At the HSE06 level, GeSi7 in P63mc shows a calculated minimum vertical gap between the valence and conduction bands of 0.93 eV, a calculated band gap with SOC of 0.90 eV, a ρ<sub>calc</sub> of 2.74 g/cm3 and a signed distance to the hull of all other phases (positive above) of 10 meV atom⁻¹.
According to HSE06, C<sub>3</sub>H<sub>3</sub>O<sub>3</sub>N<sub>3</sub> in C2/c has a calculated minimum vertical gap between the valence and conduction bands of 6.55 eV.
According to r2SCANh, La<sub>2</sub>IrTa<sub>3</sub>O<sub>12</sub> in P2<sub>1</sub> has a calculated minimum vertical gap between the valence and conduction bands of 3.04 eV, a ρ<sub>calc</sub> of 8.60 g/cm3 and a signed distance to the hull of all other phases (positive above) of 29 meV atom⁻¹.
According to HSE06, Li2BaGeTe4 in I-42m has a calculated minimum vertical gap between the valence and conduction bands of 0.87 eV and a calculated band gap with SOC of 0.88 eV.
According to HSE06, Li2MgO2 in P42/nmc has a calculated minimum vertical gap between the valence and conduction bands of 5.83 eV, a ρ<sub>calc</sub> of 2.42 g/cm3 and a signed distance to the hull of all other phases (positive above) of 85 meV atom⁻¹.
According to HSE06, CdInBr<sub>3</sub> in Cmcm has a calculated minimum vertical gap between the valence and conduction bands of 3.35 eV and a calculated band gap with SOC of 3.16 eV.
According to r2SCAN+rVV10, Y<sub>2</sub>ScO<sub>3</sub>(OH)Se in R-3m has a calculated minimum vertical gap between the valence and conduction bands of 2.78 eV.
According to HSE06, GaAlSb2 in P-4m2 has a calculated minimum vertical gap between the valence and conduction bands of 1.40 eV and a calculated band gap with SOC of 1.18 eV.
According to r2SCANh, LiZn<sub>5</sub>V<sub>5</sub>O<sub>17</sub>(SO<sub>4</sub>) in P1 (treated as non-magnetic) has a calculated minimum vertical gap between the valence and conduction bands of 3.76 eV and a ρ<sub>calc</sub> of 4.07 g/cm3.
According to HSEsol, Be<sub>2</sub>GeSi<sub>7</sub>O<sub>18</sub> in P1 has a calculated minimum vertical gap between the valence and conduction bands of 7.21 eV, a ρ<sub>calc</sub> of 2.88 g/cm3 and a signed distance to the hull of all other phases (positive above) of 38 meV atom⁻¹.
According to HSE06, La<sub>2</sub>Sn<sub>2</sub>O<sub>7</sub> pyrochlore has a calculated minimum vertical gap between the valence and conduction bands of 4.39 eV. Experiment gives it a band gap of 4.3 eV (pyrochlore).
At the r2SCAN level, NaY<sub>2</sub>Al<sub>7</sub>C<sub>7</sub> in P-6m2 shows a calculated minimum vertical gap between the valence and conduction bands of 1.27 eV.
According to HSE06, CuMoO<sub>4</sub> in Cmcm has a calculated minimum vertical gap between the valence and conduction bands of 3.71 eV.
At the HSE06 level, NaSr<sub>2</sub>(SO<sub>4</sub>)<sub>2</sub>(OH) in P3<sub>1</sub>21 shows a calculated minimum vertical gap between the valence and conduction bands of 6.67 eV.
According to HSE06, YMnWO<sub>6</sub> in Pna2<sub>1</sub> has a calculated minimum vertical gap between the valence and conduction bands of 2.57 eV.
At the HSE06 level, K2MgGeTe4 in I-42m shows a calculated minimum vertical gap between the valence and conduction bands of 1.43 eV and a calculated band gap with SOC of 1.19 eV.
At the HSE06 level, K2ZnHfSeS3 in Cm shows a calculated minimum vertical gap between the valence and conduction bands of 1.98 eV and a calculated band gap with SOC of 1.96 eV.
According to HSE06, LiAlTeSe in Pna2<sub>1</sub> has a calculated minimum vertical gap between the valence and conduction bands of 3.72 eV.
At the HSE06 level, A-type Gd<sub>2</sub>O<sub>3</sub> shows a calculated minimum vertical gap between the valence and conduction bands of 5.87 eV. In the lab, Gd2O3 (C2/m) shows an optical gap of 5.1 eV (roughly, at an unstated temperature, by electron energy-loss spectroscopy, on a thinned polycrystal).
At the r2SCAN level, Mg<sub>2</sub>HgAl<sub>2</sub>Se<sub>6</sub> in C2 shows a calculated minimum vertical gap between the valence and conduction bands of 1.95 eV.
According to r2SCAN, Li<sub>4</sub>MgO<sub>3</sub> in R-3m has a calculated minimum vertical gap between the valence and conduction bands of 5.93 eV.
According to HSE06, TlAgHg2S4 in Pmn21 has a calculated minimum vertical gap between the valence and conduction bands of 0.47 eV and a calculated band gap with SOC of 0.46 eV.
At the HSE06 level, ZnIn<sub>2</sub>TiO<sub>6</sub> in R3 shows a calculated minimum vertical gap between the valence and conduction bands of 4.24 eV and a calculated band gap with SOC of 4.16 eV.
At the HSEsol level, AlSi<sub>2</sub>B<sub>4</sub>O<sub>5</sub>N<sub>4</sub>(OH) in P-1 shows a calculated minimum vertical gap between the valence and conduction bands of 5.83 eV, a ρ<sub>calc</sub> of 2.48 g/cm3 and a signed distance to the hull of all other phases (positive above) of 19 meV atom⁻¹.
According to HSE06, Ba<sub>2</sub>GaSbO<sub>6</sub> in Fm-3m has a calculated minimum vertical gap between the valence and conduction bands of 2.14 eV and a calculated band gap with SOC of 2.14 eV.
At the HSE06 level, Zr<sub>3</sub>Sn<sub>7</sub>O<sub>20</sub> in P2/c shows a calculated minimum vertical gap between the valence and conduction bands of 4.13 eV, a calculated band gap with SOC of 4.13 eV, a ρ<sub>calc</sub> of 6.57 g/cm3 and a signed distance to the hull of all other phases (positive above) of 29 meV atom⁻¹.
According to HSE06, NaBC in P6<sub>3</sub>/mmc has a calculated minimum vertical gap between the valence and conduction bands of 1.97 eV.
At the HSE06 level, LaBiMgTiO<sub>6</sub> in R3 shows a calculated minimum vertical gap between the valence and conduction bands of 4.65 eV and a calculated band gap with SOC of 4.01 eV.
According to r2SCAN, ZnGa<sub>2</sub>SiP<sub>4</sub> in I-42m has a calculated minimum vertical gap between the valence and conduction bands of 1.76 eV.
At the HSE06 level, Ca<sub>2</sub>TiO<sub>4</sub> in Pbam shows a calculated minimum vertical gap between the valence and conduction bands of 4.33 eV.
At the r2SCANh level, YN in P6<sub>3</sub>/mmc shows a calculated minimum vertical gap between the valence and conduction bands of 1.97 eV, a calculated band gap with SOC of 1.70 eV, a ρ<sub>calc</sub> of 5.00 g/cm3 and a signed distance to the hull of all other phases (positive above) of 108 meV atom⁻¹. Experiment gives YN (Fm-3m) a smallest direct gap of 1.45 eV (powder, optical absorption edge) and a band gap of 1.5 eV. Experiment gives YN (cubic, Fm-3m) a density of 5.9 g/cm³ (theoretical density).
According to HSE06, LiBaP in P6<sub>3</sub>/mmc has a calculated minimum vertical gap between the valence and conduction bands of 1.68 eV and a calculated band gap with SOC of 1.64 eV.